Simulation summary

alpha-WCl6, at p = 6 GPa by r2SCAN+D3(BJ) -> hole effective mass (harmonic mean over directions) 0.639 mₑ
Cs2LiNF6 (Fm-3m) by EV93 -> electron effective mass 1.94 mₑ
SnS (P21/m) by M06-SX -> calculated E_gap 1.14 eV; vs measured: SnS (orthorhombic, Pnma): band gap = 1.07 eV (ceramic)
CaRuO4 (I4_1/amd, tetragonal), biaxial ε∥ = -2%, (001) plane by hybrid DFT (HSE06) -> calculated E_gap 2.41 eV